We ran r2SCAN on SbTeI [#12] and found that its atomic volume is 37.8 Å³/atom. Measurements on SbTeI (C2/m) find a volume of 34.63 Å³/atom (diffraction).